Calculated properties

BaIr2Zn2 (No. 139) by DFT (r2SCAN) → volumetric mass density 10.78 g/cm³, energy relative to competing phases 98 meV/atom, crystal binding energy relative to isolated atoms 4.11 eV per atom, DOS at EF 0.20 per eV per atom
wollastonite (CaSiO3) (P-1) by DD-r²SCANH → calculated Eg 8.78 eV
Hf2Ti3Ge4 (Pnma) by DFT (r2SCAN) → volumetric mass density 8.71 g/cm³, energy relative to competing phases -62 meV/atom, crystal binding energy relative to isolated atoms 5.52 eV per atom, DOS at EF 0.51 per eV per atom
GaTi3N2 (No. 194) by DFT (r2SCAN) → incompressibility 196 GPa
BaAg2Ge2 (I4/mmm), (103) surface by RPBE (remark: on (103), next to Ag, Ba and Ge) → DFT-RPBE N2 dissociation barrier relative to the adsorbed molecule 3.21 eV, activation barrier Ea for dissociating gaseous N2 on the surface, calculated with the RPBE functional 3.12 eV, RPBE dissociative adsorption energy of N2 (adjacent fragments) 2.40 eV, RPBE energy of the N2 dissociation transition state relative to the gas-phase molecule and clean surface 3.121 eV
BaRhSb2 (Cmcm) by DFT (r2SCAN) → volumetric mass density 7.32 g/cm³, energy relative to competing phases -5 meV/atom, crystal binding energy relative to isolated atoms 4.03 eV per atom, DOS at EF 0.44 per eV per atom
Sc2Ti3Ge4 (0 0 1) (No. 62) by DFT (r2SCAN) → surface energy γ 1.70 J/m^2
geversite (PtSb2) by r²SCANh → volume per atom 22.6 Å³/atom [experiment: volume = 22.28 Å³/atom (diffraction)]